Simulation summary

Calculations on BrSSc (C2/m) with BEEF-vdW yield a volume of 30.9 Å3/atom.
Calculations on BeSe2 (C2/m) with SevenNet-0 (machine-learned potential) yield a volume of 18.6 Å3/atom.
Calculations on BeCdGeTe$_4$ (I$\bar{4}$) with DFT-HSE06 yield a volume of 30.5 Å3/atom.
Calculations on full-Heusler NbNi$_2$Sn with DFT-r2SCAN yield a volume of 14.5 Å3/atom. When it is measured, the volume is 14.74 Å³/atom (diffraction).
With TM, we obtain for AuCa$_2$Si (Fm$\bar{3}$m) a volume of 22.7 Å3/atom.
Calculations on CGe$_3$Pb$_4$ (P$\bar{4}$m2) (biaxially strained by -1.5% in the (001) plane) with rev-vdW-DF2 yield a volume of 29.3 Å3/atom.
Calculations on HgMnSe$_2$ (R3m) with PET-OMat-S (machine-learned potential) (remark: not the ground state) yield a volume of 28.3 Å3/atom.
Calculations on CGe$_6$Si (R3m) (uniaxial strain ε = -0.5% along [0001]) with DFT-r2SCAN yield a volume of 19.6 Å3/atom.